Compound  Space group  Case  Functional  Volume [Å³/atom]  experiment
La₃Tl  Pm-3m  -  PET-OMat-S (machine-learned potential)  32.8  volume = 32.39 Å³/atom (diffraction)
MnFe₄Co₄Ni  P4mm  +1.5% uniaxial strain along [110]  DFT-PBEsol  10.6  -
CuPN2  I-42d  +1.6% biaxial strain in the (100) plane  vdW-DF-cx  9.9  -
chalcopyrite magnesium silicon phosphide  -  +1% uniaxial strain along [100]  PBEsol+D3(BJ)  20.2  unstrained MgSiP2 (I-42d): volume = 20.65 Å³/atom (diffraction)
C₆Al₂Cl₁₀N₂S₄  P-1  at 6 GPa  HSE06+D3  17.5  C6Al2Cl10N2S4 (P-1) at ambient pressure: volume = 22.63 Å³/atom (293 K, diffraction)
Hf2TiNi4Ge4  Immm  +0.8% uniaxial strain along [010]  r2SCAN+rVV10  14.3  -
SrTlO3  Pm-3m  -  DFT-r2SCAN  15.1  -
KAg₂PCl₆  R3  +2% biaxial strain in the (0001) plane  MACE-MPA-0 (machine-learned potential)  31.9  -
Ga₄BAs₂Sb₃  Imm2  -  DFT-r2SCAN  24.0  -
VSn3S4Te4  C2  -  MACE-MPA-0 (machine-learned potential)  28.5  -
VMn₂Si  P4/mmm  +1.5% biaxial strain in the (001) plane  vdW-DF2  12.2  -
CsCuAs  C2/m  -  DFT-r2SCAN  31.4  -
vanadium(III) oxide  C2/m  -  DFT-r2SCAN  9.6  V2O3 (R-3c): volume = 9.88 Å³/atom (diffraction)
Zr₂WRu₃Si₃  Amm2  -3% biaxial strain in the (001) plane  DFT-PBEsol  14.5  -
BaCa₂Sn  Cmcm  -0.8% biaxial strain in the (001) plane  DFT-HSE06  40.3  -
K₂Pd₂CoS₄  Fmmm  spins alternating (010) planes  DFT-PBEsol  22.1  -